First-principles data

Q: What does LDA give for La4Te3SeS2 [Pm]?
A: The V/N is 32.7 Å³ per atom.

Task: estimate the r2SCAN+D3(BJ) result for Pd3TeSe5 [R3].
Answer: V/N 20.5 Å³ per atom

Q: What does PBEsol give for orthorhombic Lu₂Mn₃NiGa₄ [C222, #21] (remark: not the ground state)?
A: The V/N is 15.9 Å³ per atom.

Task: estimate the r2SCAN+rVV10 result for Fe2CoPt3 [P2/m].
Answer: V/N 13.6 Å³ per atom

Q: What does HISS give for orthorhombic BaMg₂Ge₂ [Fmmm, #69]?
A: The V/N is 24.5 Å³ per atom.
In experiments on BaMg2Ge2 (I4/mmm), the volume is 24.71 Å³/atom (diffraction).

Task: estimate the SevenNet-0 (machine-learned potential) result for monoclinic Li₂SnGeSe₃S [Cm, #8].
Answer: V/N 24.6 Å³ per atom

Q: What does r²SCAN give for tetragonal Y₃RuAu₂ [P4/mmm, #123]?
A: The V/N is 21.8 Å³ per atom.

Task: estimate the rigid-ion Morse (force field) result for monoclinic BaSr₂NiO₄ [C2/c, #15].
Answer: V/N 17.0 Å³ per atom

Task: estimate the PET-OMAD-S (machine-learned potential) result for trigonal In₃AlAs₂Sb₂ [P3m1, #156].
Answer: V/N 29.9 Å³ per atom

Q: What does PET-OMat-S (machine-learned potential) give for B20 NiSi [P213]?
A: The V/N is 11.4 Å³ per atom.
In the lab, NiSi (Pnma) shows a volume of 12.09 Å³/atom (diffraction).

Q: What does PBEsol give for CrB-type YCo?
A: The V/N is 19.2 Å³ per atom.

Q: What does OFR2 give for orthorhombic ZrCoZn [Cmcm, #63]?
A: The V/N is 14.9 Å³ per atom.

Q: What does PBEsol give for orthorhombic HfRuSi [Pnma, #62]?
A: The V/N is 15.5 Å³ per atom.

Q: What does rev-vdW-DF2 give for rhombohedral MgGa₅ [R32, #155]?
A: The V/N is 18.8 Å³ per atom.

Q: What does MACE-MPA-0 (machine-learned potential) give for monoclinic ZnC₄H₄Se₄ [C2, #5]?
A: The V/N is 19.2 Å³ per atom.

Q: What does LDA give for orthorhombic In₂B₃As₃Sb₂ [Imm2, #44] (P = 16 GPa)?
A: The V/N is 17.4 Å³ per atom.

Task: estimate the PBEsol result for brownmillerite Sr2In2O5 [Ima2] (+1.6% uniaxial strain along [100]).
Answer: V/N 15.5 Å³ per atom
In experiments on unstrained Sr2In2O5 (Ima2), the volume is 15.46 Å³/atom (diffraction).

Q: What does PBEsol give for trigonal ZnNbF₆ [P312, #149] (biaxially strained by +0.8% in the (0001) plane)?
A: The V/N is 13.0 Å³ per atom.

Task: estimate the r²SCAN result for La2CuBiS5 [Ima2].
Answer: V/N 21.9 Å³ per atom

Q: What does SCAN give for rhombohedral Pb₃Sn₂SeTe₄ [R-3m, #166]?
A: The V/N is 32.3 Å³ per atom.

Q: What does r²SCAN give for hexagonal ScInTe₂ [P6₃/mmc, #194]?
A: The V/N is 30.9 Å³ per atom.

Task: estimate the MACE-MPA-0 (machine-learned potential) result for monoclinic SrCaSc₂P₂O₂ [Pm, #6].
Answer: V/N 22.4 Å³ per atom

Task: estimate the r2SCAN+rVV10 result for tetragonal CoNiCu₄ [P4/mmm, #123].
Answer: V/N 11.0 Å³ per atom

Task: estimate the MACE-MPA-0 (machine-learned potential) result for tetragonal Ti₂CuGe [P4/mmm, #123].
Answer: V/N 14.7 Å³ per atom

Task: estimate the r2SCAN+rVV10 result for tetragonal TaAu₂ [I4/mmm, #139].
Answer: V/N 17.2 Å³ per atom

Task: estimate the PET-OMat-S (machine-learned potential) result for monoclinic ordered Sn₀.₃₇₅Si₀.₁₂₅Ge₀.₅ [Pm, #6].
Answer: V/N 27.9 Å³ per atom

Q: What does r²SCAN give for PbSi7C2Ge6 [Imm2] (+0.8% uniaxial strain along [001])?
A: The V/N is 19.0 Å³ per atom.

Task: estimate the PBEsol result for Mn2AlSi [P4/mmm].
Answer: V/N 11.5 Å³ per atom

Q: What does PBEsol give for orthorhombic ordered Mg₀.₆Zn₀.₄O [Immm, #71] (P = 6 GPa)?
A: The V/N is 9.2 Å³ per atom.

Q: What does BEEF-vdW give for monoclinic Co₂CuAl₅ [Pm, #6]?
A: The V/N is 13.4 Å³ per atom.

Task: estimate the PET-OMat-S (machine-learned potential) result for Sc2Co3Ga [R-3m].
Answer: V/N 14.2 Å³ per atom

Q: What does HSE06 give for CaReF6 [R-3] (-1% biaxial strain in the (11-20) plane)?
A: The V/N is 18.2 Å³ per atom.